Computed values

| crystal | symmetry | case | functional | remark | result | experiment |
|---|---|---|---|---|---|---|
| YLuO$_3$ | P$\bar{3}$m1 | at the lattice parameters of LaLuO$_3$ | RPBE | - | calculated smallest direct gap 3.959 eV | - |
| WReS4 | - | sheet | DFT (PBE) | - | density of states within about 0.2 eV of the Fermi level 0.536 states/eV per atom | - |
| spinel MgNi$_2$O$_4$ | - | non-spin-polarized | r2SCAN meta-GGA | doubtful | density of states within about 0.4 eV of the Fermi level 0.895 states/eV per atom | - |
| TaNbS$_5$ | I4mm | at 2 gigapascals | DFT (PBEsol) | - | calculated band gap 0.00 eV | - |
| AuCuAl4 | Cccm | -1.2% uniaxial strain along [100] | DFT (PBEsol) | - | density of states within about 0.4 eV of the Fermi level 0.344 states/eV per atom; energy relative to the unstrained cell 1.018 meV/atom; uniaxial stress, positive in tension -2.129 GPa | - |
| SiC | P3m1 | - | DFT (PBE) | - | volume 10.9 Å³/atom | SiC (24-layer polytype, R3m): volume 10.37 Å³/atom (diffraction) |
| ordered Zr$_{0.5}$Hf$_{0.25}$Ti$_{0.25}$O$_2$ | Immm | -1.6% isotropic strain within the (001) plane | DFT (PBEsol) | - | longest distance from Zr to its first shell of neighbours 2.109 Å; strain normal to the (001) plane 0.580 % | - |
| ordered AlP$_{0.5}$Sb$_{0.5}$ | P$\bar{4}$m2 | - | DFT (PBEsol) | - | volume 24.6 Å³/atom | - |